Calculated properties

Task: estimate the HSE06 result for LuCoBN (space group P4/nmm).
Answer: computed band-gap energy 0.00 eV

Task: estimate the r²SCAN+D3(BJ) result for orthorhombic NaLi5Br2I4 (space group Cmmm, No. 65).
Answer: electron effective mass m* 0.33 m0

Q: What does WC give for orthorhombic Pd-Cu compound PdCu5 (space group Cmmm, No. 65)?
A: The D(E) averaged from about 0.2 eV below to about 0.2 eV above EF is 0.318 states/eV per atom.

Q: What does HSE06 give for hexagonal Mo-Al compound Mo4Al3 (space group P6/mmm, No. 191)?
A: The D(E) averaged from about 0.2 eV below to about 0.2 eV above EF is 0.481 states/eV per atom.

Q: What does rev-vdW-DF2 give for cubic Y-Zr-Zn compound YZrZn2 (space group Fm-3m, No. 225)?
A: The atomic volume is 20.1 Å^3/atom.

Q: What does PBEsol give for Sc3CuGa2AlGe2 (space group Amm2)?
A: The θD from the mean sound velocity is 406.4 K.

Q: What does HSEsol give for trigonal Pt-Ni compound Pt7Ni2 (space group P-31m, No. 162) (P = 7.5 GPa)?
A: The D(E) averaged from about 0.2 eV below to about 0.2 eV above EF is 0.487 states/eV per atom, the spin polarization near the Fermi level is -4.48 % and the maximum local spin moment is 1.427 μB.

Task: estimate the MN12-L result for hexagonal Ru-Ni-Cu compound RuNi2Cu (space group P-6m2, No. 187) ((11-20)-plane biaxial strain: +1%).
Answer: D(E) averaged from about 0.2 eV below to about 0.2 eV above EF 0.893 states/eV per atom and mean magnitude of the group velocity on the Fermi surface 3.812 10⁵ m/s

Q: What does HSE06 give for low cristobalite (silicon(IV) oxide) ((110)-plane biaxial strain: -1%)?
A: The a is 5.039 Å, the unit cell dimension c is 7.012 Å, the density is 2.242 g/cm3, the average nearest-neighbor distance is 1.609 Å, the shortest bond length from Si to its first coordination sphere is 1.609 Å and the maximum distance from Si to its first-shell neighbors is 1.609 Å.
Measurements on unstrained SiO2 (cristobalite, P41212) find a density of 2.26 g/cm³ (X-ray density, phase in fly ash sintered at 1200 C, X-ray diffraction). Measurements on unstrained SiO2 (α-cristobalite, P41212) find a = 4.972, c = 6.922 Å.

Task: estimate the r²SCAN result for triclinic CsRbHOCl (space group P1, No. 1) ((001)-plane biaxial strain: +0.75%).
Answer: lowest optical phonon frequency at Γ (imaginary shown as negative) 30.37 cm^-1

Task: estimate the PET-OMat-S (machine-learned potential) result for CsC (space group Immm).
Answer: atomic volume 36.4 Å^3/atom

Task: estimate the r²SCAN result for zinc-blende gallium mononitride (space group F-43m, No. 216) ((110)-plane biaxial strain: -2%).
Answer: density 6.254 g/cm3, average nearest-neighbor distance 1.926 Å, shortest bond length from Ga to its first coordination sphere 1.926 Å, maximum distance from Ga to its first-shell neighbors 1.941 Å and strain along the (110) plane normal 1.191 %
In the lab, unstrained GaN (zincblende, F-43m) shows a density of 6.095 g/cm³.

Q: What does optB88-vdW give for SnCdS2 (space group C2)?
A: The mh* (harmonic average over directions) is 0.509 m0.

Task: estimate the SevenNet-0+D3(BJ) (machine-learned potential) result for rhombohedral indium(II) sulfide (space group R-3m, No. 166) (+4.5% [11-20]/[0001] shear strain).
Answer: lowest optical phonon frequency at Γ (imaginary shown as negative) 34.06 cm^-1

Q: What does PBEsol give for orthorhombic Ta-Ni-Cu compound TaNi2Cu (space group Pmmm, No. 47)?
A: The K0 is 216 GPa.

Q: What does HSE06 give for tetragonal V-Au-Cu compound VAu3Cu2 (space group P4/mmm, No. 123) (in the VPd3Cu2 lattice)?
A: The computed band-gap energy is 0.00 eV.

Task: estimate the SCAN+rVV10 result for LaAgCdSb2 (space group P3m1) (remark: doubtful: the gap is so narrow that the bands may be inverted).
Answer: mh* (harmonic average over directions) 0.139 m0

Q: What does rev-vdW-DF2 give for trigonal ordered Sr0.5Ca0.5AuGa (space group P-3m1, No. 164)?
A: The atomic volume is 23.2 Å^3/atom.

Q: What does PBEsol give for Mg4ZnS2SeTe2 (space group Cm)?
A: The atomic volume is 26.2 Å^3/atom.

Q: What does HSE06 give for K4H2ClBr (space group P2/m) (at 8 GPa)?
A: The computed minimum direct band gap is 5.510 eV.

Q: What does rev-vdW-DF2 give for wakefieldite (yttrium vanadate)?
A: The computed minimum direct band gap is 2.875 eV.
As measured, it has a band gap of 3.8 eV (zircon, single crystal, optical absorption and reflectance).

Task: estimate the r²SCAN result for Be2PAt (space group I-42d).
Answer: computed minimum direct band gap 1.787 eV

Task: estimate the PET-OMat-S (machine-learned potential) result for double perovskite Ba2ScNbO6 (space group Fm-3m, No. 225) (P = 4 GPa).
Answer: atomic volume 14.1 Å^3/atom

Task: estimate the r²SCAN-L result for trigonal GaAl5N6 (gallium aluminum nitride) (space group P31m, No. 157).
Answer: atomic volume 10.6 Å^3/atom

Q: What does r²SCAN give for rhombohedral ordered MgS0.2Te0.8 (space group R3m, No. 160)?
A: The density is 3.513 g/cm3, the average nearest-neighbor distance is 2.687 Å, the a is 4.454 Å and the mean Mg-site bond distance (CN = 4) is 2.735 Å.

Task: estimate the r²SCAN result for orthorhombic B2PAs (space group Pmc2_1, No. 26) ((001)-plane biaxial strain: +2.4%).
Answer: lowest optical phonon frequency at Γ (imaginary shown as negative) 144.9 cm^-1

Q: What does HSE06 give for tetragonal aluminium monoxycarbide (space group P-4m2, No. 115) ((001)-plane biaxial strain: -1%)?
A: The computed band-gap energy is 1.78 eV.

Q: What does PET-OMat-S (machine-learned potential) give for TiMoWAl (space group P4mm)?
A: The heat of formation is -0.19 eV per atom.

Q: What does PBEsol give for orthorhombic Y3TiN4 (yttrium titanium nitride) (space group Cmmm, No. 65)?
A: The θD from the mean sound velocity is 681.6 K.

Task: estimate the HSE06 result for triclinic ordered Zn0.5Cd0.5SnP1.5As0.5 (space group P1, No. 1) ((001)-plane biaxial strain: -1%).
Answer: atomic volume 24.5 Å^3/atom

Task: estimate the RS-DDH result for monoclinic CaGeBr4 (space group C2/m, No. 12) (in the CaGeCl4 lattice).
Answer: computed minimum direct band gap 3.799 eV

Q: What does PBEsol give for trigonal ScInPbI6 (scandium indium lead iodide) (space group P312, No. 149)?
A: The K0 is 15 GPa.